* Ag$_2$Au$_2$TeSe (Cmm2, orthorhombic): r2SCAN+D3(BJ) cell volume per atom 25.3 Å^3/atom
* Gd2BiO2 (I4/mmm), -1% biaxial strain in the (001) plane: DFT-r2SCAN cell volume per atom 20.6 Å^3/atom
* Sr$_4$SnTe$_5$ (I4/mmm, tetragonal): MACE-MPA-0 (machine-learned potential) cell volume per atom 37.0 Å^3/atom
* Zr$_4$Pt$_2$CN (P$\bar{3}$m1, trigonal): DFT-PBEsol cell volume per atom 15.6 Å^3/atom
* Mg$_4$Sc$_4$ZnNi (Cmmm, orthorhombic): DFT-HSE06 cell volume per atom 20.9 Å^3/atom
* PtPd$_3$ (Cmmm, orthorhombic): r2SCAN+D3(BJ)-ATM+SOC cell volume per atom 14.9 Å^3/atom
* Ga$_4$In (C2/m, monoclinic): DFT-r2SCAN cell volume per atom 21.1 Å^3/atom
* In$_2$TlAl$_2$Sb$_5$ (Imm2, orthorhombic), at p = 1.5 GPa: r2SCAN+D3(BJ) cell volume per atom 31.7 Å^3/atom
* BaZrSe3 (Pm-3m): DFT (LDA) cell volume per atom 27.4 Å^3/atom
* Ti$_2$Ta$_5$Mo (I4/mmm, tetragonal): TM cell volume per atom 17.2 Å^3/atom
* LaNi4Ge (Cmmm): MACE-MPA-0 (machine-learned potential) cell volume per atom 14.9 Å^3/atom
* BeHg$_3$S$_2$Te$_2$ (R3m, rhombohedral): PET-OMat-S (machine-learned potential) cell volume per atom 28.1 Å^3/atom
* YCd2 (P6/mmm): PET-OMAD-S (machine-learned potential) cell volume per atom 23.4 Å^3/atom; vs measured: YCd2 (P-3m1): volume = 24.09 Å³/atom (diffraction)
* Zn8Se3Te5 (P3m1): Stillinger-Weber (force field) cell volume per atom 26.3 Å^3/atom
* B$_7$N$_4$P$_3$ (I$\bar{4}$m2, tetragonal), at p = 3 GPa: DFT-PBEsol cell volume per atom 8.0 Å^3/atom
* scheelite-type yttrium orthovanadate: PET-MAD-S 1.6 (machine-learned potential) cell volume per atom 11.8 Å^3/atom; vs measured: YVO4 (I41/amd): volume = 13.28 Å³/atom (diffraction)
* TlO (I4/mmm, tetragonal): optB88-vdW cell volume per atom 21.8 Å^3/atom
* AlB2P2As (Imm2), +1% biaxial strain in the (100) plane: DFT-HSE06 cell volume per atom 15.1 Å^3/atom
* SrAg2Si2 (I4/mmm): DFT-PBEsol cell volume per atom 19.5 Å^3/atom; vs measured: volume = 20.11 Å³/atom (diffraction)
* Sn$_3$SSe$_2$ (C2/c, monoclinic): BEEF-vdW cell volume per atom 27.7 Å^3/atom
* Cs2LiAlCl6 (P-3m1): DFT-r2SCAN cell volume per atom 27.3 Å^3/atom
* Pd4Sn (P2/m): DFT-HSE06 cell volume per atom 17.4 Å^3/atom
* Ta$_2$Mo$_3$ (R$\bar{3}$m, rhombohedral): PET-OMat-S (machine-learned potential) cell volume per atom 16.7 Å^3/atom
* TaGaF6 (Fm-3m): MS-PBEl cell volume per atom 24.2 Å^3/atom